| Crystal | Symmetry | experiment | Method | V/N [A^3/atom] |
|---|---|---|---|---|
| Cs3HgBr5 | Pnma | volume = 40.47 Å³/atom (diffraction) | r2SCAN+rVV10 | 39.9 |
| MnZn3 | P4/mmm | MnZn3 (Pm-3m): volume = 14.38 Å³/atom (diffraction) | DFT-PBE | 13.9 |